Au1 P1 Zr4 (101) surface (space group P4/mcc), film thickness 8.3 Å by PBE => workfunction 2.99 eV
C2 Nb1 Si1 (11-20) surface (space group R3m), film thickness 8.0 Å by PBE => workfunction 3.96 eV
Hf1 Se1 Te1 (space group P3m1), ultrathin sheet, N = 3 layers by PBE+D3(BJ) (remark: doubtful) => workfunction 4.76 eV
Mn1 Na1 P1 (100) surface (space group P4/nmm), film thickness 3.8 Å by PBE => workfunction 2.89 eV
As1 Br1 Cd1 Cu1, neutral copper vacancy in a sheet, supercell of 36 atoms by PBEsol (remark: doubtful) => workfunction 5.17 eV
As1 Ba2 C1 Sc1 (11-20) surface (space group P-6m2), film thickness 4.2 Å by AM05 => workfunction 0.81 eV
ordered PtGe0.5Si0.5, (100)-oriented film, thickness ≈ 8 Å, indexed as {110} in the underlying tetragonal cell by PBE => workfunction 4.92 eV
NbRu2Ti (space group Fm-3m), (110) surface, 4.4 Å film by PBEsol => workfunction 4.39 eV
Fe (110) surface (space group Fm-3m), film thickness 3.6 Å by PBEsol (remark: doubtful) => workfunction 4.57 eV; vs measured: Fe (phase not stated): work function 4.5 eV (single crystal, (110) face, stepped surface)
Ir1 Mn3 (0001) surface (space group P63/mmc), film thickness 4.0 Å by PBE (remark: doubtful) => workfunction 5.05 eV
TiSi (space group Cmmm), (010) surface, 4.1 Å film by WC => workfunction 3.68 eV
Ge2 Sb2 Te5 (010) surface (space group Cm), film thickness 9.0 Å by vdW-DF-cx => workfunction 4.70 eV; vs measured: Ge2 Sb2 Te5 (metastable rock salt, Fm-3m): work function 5.1 eV (film, (111) face, laser photoemission)
ZrTiSe3Te (space group Pm), sheet, 5 layers by optB86b-vdW (remark: doubtful) => workfunction 5.22 eV
In1 Se2 Ta1 (11-20) surface (space group P-6m2), film thickness 5.1 Å by PBEsol => workfunction 4.24 eV
Mo3B2 (space group P4/mbm), (100) surface, 12.1 Å film by PBE => workfunction 4.43 eV
Ta2Si (space group I4/mcm), (101) surface, 5.8 Å film by PBE => workfunction 3.63 eV
Pb1 S2 Ta1 (11-20) surface (space group P63/mmc), film thickness 6.6 Å by PBE => workfunction 4.11 eV
4H-NbSe2 (space group P-6m2), sheet, 1 layer by PBE+D3(BJ) => workfunction 5.49 eV; vs measured: NbSe2 (P63/mmc): work function 5.9 eV
Mg1 O2 Pt1 (11-20) surface (space group R-3m), film thickness 5.9 Å by PBE => workfunction 4.68 eV
TiS, (10-10) film, about 8 Å thick by revPBE => workfunction 3.77 eV
P2 W1 (100) surface (space group C2/m), film thickness 3.7 Å by PBEsol => workfunction 4.73 eV
rock-salt TiC (space group Fm-3m), (001) surface, 8.6 Å film by r2SCAN+rVV10 => workfunction 4.53 eV; vs measured: work function 3.8 eV ((001) face, experiment quoted from Oshima et al.)
Se2 Ta1 (space group P63/mmc), ultrathin sheet, N = 2 layers by PBE+D3(BJ) => workfunction 5.40 eV; vs measured: Se2 Ta1 (P63/mmc): work function 5.5 eV (film, 4 layers, in-situ ultraviolet photoemission)
B1 Mn1, (001)-oriented film, around 8 angstroms thick, outermost manganese swapped out for iron by r²SCAN (remark: doubtful) => workfunction 4.68 eV